Calculations on In2SnF4 (indium tin fluoride) (No. 139) with HLE17 yield a threshold energy for strong absorption (10 per micrometer) of 2.940 eV, a spectral reflectance at 589 nm of 16.48 %, a refractive index at a wavelength of 589 nm of 2.367, an optical constant k at λ = 589 nm of 0.000, a refractive index at a wavelength of 193 nm of 1.210 and an optical constant k at λ = 193 nm of 0.807.
With DFT-PBEsol, we obtain for Hf4Se (hafnium selenide) (No. 221) a bulk modulus B of 124 GPa.
With HSE06+D3, we obtain for C34H16 (No. 14) ((001) in-plane biaxial strain of -2.25%) a V/N of 9.2 A^3/atom. As measured, unstrained C34H16 (P21/c) has a volume of 9.23 Å³/atom (100 K, diffraction).
With PET-OMat-S (machine-learned potential), we obtain for Nb2MoAl (Fm-3m) (remark: without LO-TO splitting) an ω_max(Γ) of 308 1/cm.